compound  symmetry  system  theory  result  experimental value
tetragonal GaCr3N  P-4m2, tetragonal  compare: elements  DFT (LDA)  volume in the local-density approximation 10.50 A^3/atom; energy of formation ΔEf (DFT-LDA) -0.441 eV per atom; largest magnetic moment on any atom from DFT-LDA 0.00 Bohr magnetons  -
Mg2In2Se5  P-3m1  compare: mixture  DFT (LDA)  volume in the local-density approximation 24.51 A^3/atom; energy of formation ΔEf (DFT-LDA) -0.838 eV per atom  -
orthorhombic ordered Hf0.5Ti0.5O2  P2_12_12, orthorhombic  compare: mixture  DFT (LDA)  volume in the local-density approximation 10.86 A^3/atom; energy of formation ΔEf (DFT-LDA) -3.578 eV per atom  HfTiO4 (orthorhombic alpha-PbO2 type, disordered, Pbcn): formation enthalpy -2034 kJ/mol, or -3.513 eV/atom (powder, 298 K, oxide-melt solution calorimetry with tabulated oxide enthalpies)
chalcopyrite MgGeAs2  -  compare: mixture  DFT (LDA)  volume in the local-density approximation 23.90 A^3/atom; energy of formation ΔEf (DFT-LDA) -0.244 eV per atom  -
tetragonal Al2Co3Si  P4/mmm, tetragonal  compare: elements  DFT (LDA)  volume in the local-density approximation 10.65 A^3/atom; energy of formation ΔEf (DFT-LDA) -0.679 eV per atom; largest magnetic moment on any atom from DFT-LDA 0.31 Bohr magnetons  -